At the LDA level, a film with its surfaces parallel to the (10-10) planes of As$_2$SSc$_3$ (about 10 Å thick ({211} on the underlying cubic axes)) shows a theoretical band gap of 0.00 eV.
At the HSE06+D3(BJ) level, a P-on-Se substitution (P$_{Se}$) (3-fold site) in BiSb$_5$Se$_2$Te$_7$ [P3m1, No. 156] (1 in 6) (remark: doubtful: it includes the strain energy of another functional's geometry) shows a substitution energy of 1.12 eV.
At the r²SCAN level, In$_2$LaPd$_4$ [I4/mmm, No. 139] shows a formation energy of -0.76 eV/atom.
According to GGA-PBEsol, a Bi-on-vanadium substitution (Bi$_{V}$) in CV$_2$ [P-3m1, No. 164] (5.56% Bi) has a density of states within about 0.4 eV of the Fermi level of 0.568 states/eV per atom.
According to HSEsol, the GaNi$_8$Pt$_2$(001) surface [C2/m, No. 12] (10.9 Å film) has a work function of 4.61 eV.
At the r²SCAN+D3(BJ)-ATM level, the Ba$_3$LaO$_4$(010) surface [C2/m, No. 12] (7.5 Å film) shows a theoretical band gap of 0.00 eV.
At the r²SCAN level, an Y-on-La substitution (Y$_{La}$) in Ca$_3$LaPd$_4$ [P4/mmm, No. 123] (1 in 4) shows a density of states within about 0.4 eV of the Fermi level of 0.349 states/eV per atom.
At the HSE06 level, a neutral O interstitial in MgZnGa4O8 [R3m] (28-atom cell) shows a largest shift of a host atom of 0.850 Å.
At the r²SCAN level, the Fe$_6$Ge$_6$Mg(10-11) surface [P6/mmm, No. 191] (3.8 Å film) shows a magnetic moment of 1.06 μB/atom.
At the r²SCAN+D3(BJ) level, neutral antisite Ga on the In sublattice (Ga$_{In}$) (site 1 of 4) in ordered In$_{0.5}$Ga$_{0.5}$Se$_{0.875}$Te$_{0.125}$ [Pm, No. 6] (32-atom cell, from the pure elements) shows a formation energy of -0.09 eV.
According to r²SCAN+D3(BJ)-ATM, the AuGa$_2$Pt$_2$(100) surface [P4/mbm, No. 127] (3.7 Å film) (remark: doubtful) has a work function of 4.83 eV.
According to HSE06, the Ag$_2$Ba$_2$Ca$_3$(110) surface [C2/m, No. 12] (12.6 Å film) (remark: doubtful: it includes the strain energy of another functional's geometry) has a surface energy of 0.48 J/m2.
According to r²SCAN, the (11-20) surface of Ge3Si2C [P3m1] (9.3 Å film) has an ionization potential of 4.69 eV.
At the GGA-PBEsol level, a neutral Se monovacancy (v$_{Se}$) (site 5 of 5) in a sheet of Pt$_2$SSe$_5$V (27-atom cell, from the pure elements) shows a formation energy of 1.16 eV.
At the HSE06 level, the La$_2$Ni$_3$Si$_2$(001) surface [C2/m, No. 12] (11.9 Å film) shows a work function of 3.61 eV.
At the r²SCAN level, the AsRhSc(001) surface [Pnma, No. 62] (15.0 Å film) shows a work function of 3.44 eV.
At the HSE06 level, the (110) surface of Sr4CaO5 [I4/m] (5.6 Å film) shows an electron affinity of 1.05 eV.
At the GGA-PBEsol level, Pt$_6$IrFe(100) surface [I4/mmm] (5.8 Å thick film) shows a theoretical band gap of 0.00 eV.
In the lab, In0.2Ga0.8N (alloy, P63mc) shows a band gap of 2.58 eV (film, 51 nm, band-edge photoluminescence peak). According to M05, ordered In$_{0.2}$Ga$_{0.8}$N [Cm, No. 8] has a theoretical widest gap near the Fermi level of 3.228 eV and a theoretical gap between filled and empty levels of 3.228 eV.
According to HSE06, the Al$_2$GaP$_2$Sb(010) surface [Cm, No. 8] (6.0 Å film) has a mean distance to the nearest neighbour of 2.394 Å, a distance between the film's outermost nuclei of 4.785 Å and a shortest distance between two atoms of 2.319 Å.
When Ta2N (P-31m) is measured, the formation enthalpy is -270.7 kJ/mol, or -0.9352 eV/atom (298.15 K, combustion bomb calorimetry). At the GGA-PBEsol level, hexagonal ditantalum nitride [P-31m, No. 162] shows a formation energy of -1.05 eV/atom.
According to HSE06, the BiS$_6$Sc$_3$(010) surface [P2$_1$/m, No. 11] (5.6 Å film) has a theoretical band gap of 2.63 eV.
According to r²SCAN, the AuO$_2$Y(10-10) surface [P6$_3$/mmc, No. 194] (6.1 Å film) has a surface energy of 0.79 J/m2.
According to HSEsol, Ni$_8$Ru [I4/mmm, No. 139] has a theoretical band gap of 0.00 eV.
At the HSE06 level, the (11-20) surface of MgYPd4Sn2 [R-3m] (11.5 Å film) (remark: doubtful: it includes the strain energy of another functional's geometry) shows a surface energy of 1.01 J/m2.
According to GGA-PBEsol, TaV$_5$W$_4$ [P4/mmm, No. 123] (remark: without LO-TO splitting) has a highest zone-center phonon of 320 cm-1.
According to r²SCAN+D3(BJ), the AsPdRh(10-10) surface [P-62m, No. 189] (16.7 Å film) has a work function of 4.66 eV.
According to GGA-PBEsol, the (0001) surface of Pt2In3 [P-3m1] (11.1 Å film) has a density of states within about 0.2 eV of the Fermi level of 0.336 states/eV per atom.
According to HISS, the (100) surface plane of strontium trisulfide (SrS$_3$) [Aea2, No. 41] (6.7 Å film) has a theoretical band gap of 2.75 eV.
According to r²SCAN, the CuMn$_4$Ti$_5$(101) surface [P4/mmm, No. 123] (11.6 Å film) (remark: doubtful) has a density of states within about 0.2 eV of the Fermi level of 0.748 states/eV per atom, a spin polarisation near the Fermi level of -48.05 % and a largest spin moment on one atom of 4.052 μB.
At the HSEsol level, the (11-20) surface of SrPtAs [P-6m2] (8.5 Å film) (remark: doubtful: it includes the strain energy of another functional's geometry) shows a surface energy of 1.07 J/m2.
According to OFR2, Ga$_2$InTe$_3$ [C2/m, No. 12] has a hole mass (harmonic mean over directions) of 0.419 m_e.